First-principles data

compound  symmetry  case  functional  remark  result  measured
ordered Cd0.5Zn0.5Te  R3m  neutral Cd-on-Te antisite defect (Cd_Te) (next to 1 Cd and 3 Zn), 28-atom supercell  HSE06 hybrid DFT  doubtful: the k-mesh, or the interpolation on it, may be too coarse  theoretical widest band gap in the vicinity of the Fermi level 0.857 eV; theoretical energy separation between the highest filled and lowest empty states 0.757 eV; total spin magnetic moment of the cell 2 Bohr magnetons; max. atomic spin moment ms 0.156 Bohr magnetons  -
SbFeO3  R3c  -  HSE06 hybrid DFT  -  theoretical widest band gap in the vicinity of the Fermi level 2.912 eV; theoretical energy separation between the highest filled and lowest empty states 2.912 eV; max. atomic spin moment ms 4.114 Bohr magnetons  -
ordered Sc0.75Al0.25N  Cmmm  -  mBJ  -  theoretical widest band gap in the vicinity of the Fermi level 1.263 eV; theoretical energy separation between the highest filled and lowest empty states 1.263 eV  -
ZnCdGeSiO6  R3  Ga at the Si position (Ga_Si), on 1 of 4 sublattice sites  DFT (PBEsol)  -  theoretical widest band gap in the vicinity of the Fermi level 2.336 eV; theoretical energy separation between the highest filled and lowest empty states 0.000 eV  -
ordered Mg0.5Zn0.5O  R3m  neutral Li interstitial defect (Li_i), 28-atom supercell under +3% (0001) biaxial strain ({111} of the parent cubic lattice)  LDA+U  -  theoretical widest band gap in the vicinity of the Fermi level 1.791 eV; theoretical energy separation between the highest filled and lowest empty states 0.000 eV  Mg0.5Zn0.5O (alloy, P63mc): band gap 4.5 eV (film)
strontium carbide-II  -  -  r2SCAN meta-GGA  -  theoretical widest band gap in the vicinity of the Fermi level 2.521 eV; theoretical energy separation between the highest filled and lowest empty states 2.521 eV  -
beta-silicon nitride  -  -  PW91  -  theoretical widest band gap in the vicinity of the Fermi level 4.188 eV; theoretical energy separation between the highest filled and lowest empty states 4.188 eV  Si3N4 (amorphous): band gap 5.0 eV (stoichiometric)
Ta2O5 (tantala)  Cmmm  +0.8% biaxial strain in the (001) plane  r2SCAN meta-GGA  -  theoretical widest band gap in the vicinity of the Fermi level 2.659 eV; theoretical energy separation between the highest filled and lowest empty states 2.659 eV  unstrained Ta2O5 (phase not stated): band gap 3.85 eV (crystalline)
ordered Si0.75Ge2.25N4  P1  Al at the Ge position (Al_Ge) (site 2 of 9), on 1 of 9 sublattice sites  RPBE  doubtful: the moment doesn't fit the electron count, so bands are partly filled on this k-mesh  theoretical widest band gap in the vicinity of the Fermi level 2.926 eV; theoretical energy separation between the highest filled and lowest empty states 0.000 eV  -
ordered AlSe0.5S0.5  R3m  Pb at the Al position (Pb_Al) (next to 1 Al and 3 Se), on 1 of 14 sublattice sites  r2SCAN meta-GGA  -  theoretical widest band gap in the vicinity of the Fermi level 1.499 eV; theoretical energy separation between the highest filled and lowest empty states 0.000 eV  -
GeSb2Se4  R3m  -  DFT (PBE)  -  theoretical widest band gap in the vicinity of the Fermi level 0.254 eV; theoretical energy separation between the highest filled and lowest empty states 0.254 eV  -
MgGaAlO4  Imma  -  HSE06 hybrid DFT  -  theoretical widest band gap in the vicinity of the Fermi level 5.462 eV; theoretical energy separation between the highest filled and lowest empty states 5.462 eV  -
ordered Cd0.25Zn0.75S  P3m1  Bi at the S position (Bi_S) (site 4 of 8), Bi doping level: 4.17%  PBEsol0  doubtful: a missing or small moment may come from starting with too little spin, or none  theoretical widest band gap in the vicinity of the Fermi level 1.237 eV; theoretical energy separation between the highest filled and lowest empty states 0.000 eV; total spin magnetic moment of the cell 0.000 Bohr magnetons; max. atomic spin moment ms 0.000 Bohr magnetons  Cd0.25Zn0.75S (alloy, P63mc): band gap 3.2 eV (film, optical absorption)
YInN2  R-3m  -  WC  -  theoretical widest band gap in the vicinity of the Fermi level 1.635 eV; theoretical energy separation between the highest filled and lowest empty states 1.635 eV  -
luzonite-type Ga0.75In0.25P  -  Zn at the Ga position (Zn_Ga), on 1 of 12 sublattice sites  DFT (PBE)  -  theoretical widest band gap in the vicinity of the Fermi level 1.401 eV; theoretical energy separation between the highest filled and lowest empty states 0.000 eV  -
SiO2 (silica)  P1  neutral O vacancy defect (Vac_O) (site 8 of 8), 24-atom supercell  HSE06@PBE  -  theoretical widest band gap in the vicinity of the Fermi level 6.027 eV; theoretical energy separation between the highest filled and lowest empty states 6.027 eV  undoped SiO2 (amorphous, fused silica): band gap 9.0 eV (298 K)